Ga4SeS5 [P1] by PET-MAD-S 1.6+D3(BJ) (machine-learned potential) → Hill-averaged shear modulus GH 26.86 GPa, Young's modulus E in the Hill approximation 66.46 GPa, maximum zone-centre vibrational frequency of the computational cell 395.6 cm⁻¹, ΔE_mix vs. Cc Ga2Se3 and Cc Ga2S3 5.573 meV/atom
Hg8Se3STe4 [P3m1] by PET-OMat-S (machine-learned potential) → Hill-averaged shear modulus GH 12.40 GPa, Young's modulus E in the Hill approximation 33.39 GPa, elastic constant C11 54.31 GPa, elastic constant C12 30.77 GPa, elastic constant C13 23.24 GPa, elastic constant C33 63.81 GPa
tetragonal CaCo2Ge2 [I4/mmm, no. 139] by DFT (PBE) → lattice parameter a 3.978 Å, cell length c 10.37 Å, mass density 6.134 g/cc, average nearest-neighbour interatomic distance 2.496 Å, shortest interatomic distance 2.339 Å [measured: a = 4, c = 10.33 Å]
In3GaSe3S, two-dimensional structure by DFT (PBEsol) → ionization potential (IP) 6.03 eV
monoclinic RuIr [C2/m, no. 12] by revPBE → density of states within about 0.2 eV of the Fermi energy 0.896 states/eV per atom, Fermi velocity averaged over the Fermi surface 6.604 10⁵ m/s
trigonal HgMg3S2Te2 [P3m1, no. 156], (11-20) facet, slab thickness = 4.3 Å by WC (remark: doubtful: it includes the strain energy of another functional's geometry) → surface formation energy 0.34 J m-2
GeTe, gallium substituting for germanium in a sheet, x_Ga = 12.5% by DFT (PBEsol) (remark: doubtful) → WF 4.18 eV
trigonal Al3As2Sb [P3m1, no. 156], (11-20) facet, slab thickness = 8.3 Å by DFT (PBE) (remark: doubtful: it includes the strain energy of another functional's geometry) → surface formation energy 0.57 J m-2
tetragonal GeSe2 [I-42d, no. 122], (110) facet, slab thickness = 10.7 Å by DFT (PBE) → calculated band-gap energy 1.41 eV [measured: bulk GeSe2 (amorphous): optical gap = 2.2 eV (optical absorption)]
monoclinic Hf2ZrS3Se3 [Cm, no. 8] by PET-OMAD-S+D3(BJ) (machine-learned potential) → Hill-averaged shear modulus GH 32.28 GPa, Young's modulus E in the Hill approximation 78.11 GPa
c-BN, (110) facet, slab thickness = 6.4 Å by DFT (PBE) → electron affinity (EA) 4.29 eV [measured: BN (cubic, F-43m): electron affinity = -0.3 eV]
monoclinic Co2Cu [P2/m, no. 10], (001) facet, slab thickness = 6.1 Å by r²SCAN+rVV10 → WF 4.98 eV
monoclinic ordered Sr0.25Ca0.75O [C2/m, no. 12], (010) facet, slab thickness = 5.2 Å by DFT (PBEsol) → average nearest-neighbour interatomic distance 2.316 Å, slab thickness between the outermost nuclei 3.493 Å, shortest interatomic distance 2.256 Å
TiO2, (110)-oriented film, ca. 10 Å thick by DFT (PBE) → ionization potential (IP) 7.38 eV
monoclinic Y2TaNbO8 [C2, no. 5], phosphorus substituting for oxygen (site 4 of 4), 1 of 16 replaced by DFT (PBEsol) → net spin magnetisation per cell 1 μB, maximum spin magnetic moment on a single atom 0.337 μB
orthorhombic In3P2Sb [Imm2, no. 44] by PBE+D4 → atomic volume 28.6 Å3/atom